DFT results

| Formula | Space group | Case | measured | Theory | Result |
|---|---|---|---|---|---|
| orthorhombic K2SiP2 | #72 | 300 K | - | r2SCAN+rVV10 | κL 2.7 W m⁻¹ K⁻¹; phonon thermal conductivity of the isotopically pure crystal 2.7 W m⁻¹ K⁻¹; κ_lat (grain size 100 nm) 2.1 W m⁻¹ K⁻¹; lattice thermal diffusivity 1.9 mm²/s; constant-volume heat capacity 1.39 MJ/(m³ K); heat-capacity-weighted anharmonic phonon linewidth as a percentage of frequency 2.2 |
| delta-gallium monoselenide | - | 300 K | GaSe (P-6m2): thermal conductivity 2 W/(m K) (single crystal, along c, 300 K, read from curves of Guseinov & Rasulov 1966); GaSe (phase not stated): thermal conductivity 9 W/(m K) (in the basal plane) | r2SCAN+rVV10 | phonon thermal conductivity along the a axis 25 W m⁻¹ K⁻¹; κL,b 25 W m⁻¹ K⁻¹; lattice thermal conductivity along the c axis 1.2 W m⁻¹ K⁻¹ |
| monoclinic calcium titanium trioxide | #14 | 300 K | CaTiO3 (Pnma): thermal conductivity 0.0439 W/(cm K) (335.2 K) | r2SCAN meta-GGA | κL 4.3 W m⁻¹ K⁻¹; phonon thermal conductivity of the isotopically pure crystal 4.3 W m⁻¹ K⁻¹; κ_lat (grain size 100 nm) 3.3 W m⁻¹ K⁻¹; lattice thermal diffusivity 1.8 mm²/s; constant-volume heat capacity 2.44 MJ/(m³ K); heat-capacity-weighted anharmonic phonon linewidth as a percentage of frequency 2.7 |
| tetragonal TiCrSbO6 | #102 | 300 K | - | r2SCAN+U | phonon thermal conductivity along the a axis 21 W m⁻¹ K⁻¹; κL,b 21 W m⁻¹ K⁻¹; lattice thermal conductivity along the c axis 24 W m⁻¹ K⁻¹ |
| BiRhS | P213 | at 300 K | - | r2SCAN meta-GGA | κL 22 W m⁻¹ K⁻¹; phonon thermal conductivity of the isotopically pure crystal 22 W m⁻¹ K⁻¹; κ_lat (grain size 100 nm) 6.1 W m⁻¹ K⁻¹; lattice thermal diffusivity 11 mm²/s; constant-volume heat capacity 1.95 MJ/(m³ K); heat-capacity-weighted anharmonic phonon linewidth as a percentage of frequency 0.55 |
| spinel mercury thiochromite | - | 600 K | - | r2SCAN meta-GGA | κL 2.9 W m⁻¹ K⁻¹; phonon thermal conductivity of the isotopically pure crystal 2.9 W m⁻¹ K⁻¹; κ_lat (grain size 100 nm) 2.2 W m⁻¹ K⁻¹; lattice thermal diffusivity 1.4 mm²/s; constant-volume heat capacity 2.06 MJ/(m³ K); heat-capacity-weighted anharmonic phonon linewidth as a percentage of frequency 2.4 |
| orthorhombic germanium disulphide | #43 | 300 K | - | r2SCAN+rVV10 | phonon thermal conductivity along the a axis 1.3 W m⁻¹ K⁻¹; κL,b 1.1 W m⁻¹ K⁻¹; lattice thermal conductivity along the c axis 0.56 W m⁻¹ K⁻¹ |
| rhombohedral RhGeTe3 | #148 | 600 K | - | r2SCAN+rVV10 | κL 5.5 W m⁻¹ K⁻¹; phonon thermal conductivity of the isotopically pure crystal 5.6 W m⁻¹ K⁻¹; κ_lat (grain size 100 nm) 2.9 W m⁻¹ K⁻¹; lattice thermal diffusivity 3.6 mm²/s; constant-volume heat capacity 1.53 MJ/(m³ K); heat-capacity-weighted anharmonic phonon linewidth as a percentage of frequency 2.2 |
| tetragonal GaZn2CuTe4 | #121 | 300 K | - | r2SCAN+rVV10 | phonon thermal conductivity along the a axis 13 W m⁻¹ K⁻¹; κL,b 13 W m⁻¹ K⁻¹; lattice thermal conductivity along the c axis 13 W m⁻¹ K⁻¹ |
| CuAu-ordered In0.5Ga0.5P | - | 600 K | - | r2SCAN meta-GGA | phonon thermal conductivity along the a axis 24 W m⁻¹ K⁻¹; κL,b 24 W m⁻¹ K⁻¹; lattice thermal conductivity along the c axis 20 W m⁻¹ K⁻¹ |
| Ca3Mg2Cu2Sb4 | P-3m1 | at 600 K | - | r2SCAN+rVV10 | κL 1.5 W m⁻¹ K⁻¹; phonon thermal conductivity of the isotopically pure crystal 1.5 W m⁻¹ K⁻¹; κ_lat (grain size 100 nm) 1.2 W m⁻¹ K⁻¹; lattice thermal diffusivity 0.91 mm²/s; constant-volume heat capacity 1.63 MJ/(m³ K); heat-capacity-weighted anharmonic phonon linewidth as a percentage of frequency 3.8 |
| α-lithium metagallate | - | 300 K | LiGaO2 (Pna21): thermal conductivity 17 W/(m K) (single crystal, 295 K, 3-omega) | r2SCAN meta-GGA | κL 11 W m⁻¹ K⁻¹; phonon thermal conductivity of the isotopically pure crystal 11 W m⁻¹ K⁻¹; κ_lat (grain size 100 nm) 8.1 W m⁻¹ K⁻¹; lattice thermal diffusivity 3.0 mm²/s; constant-volume heat capacity 3.59 MJ/(m³ K); heat-capacity-weighted anharmonic phonon linewidth as a percentage of frequency 3.5 |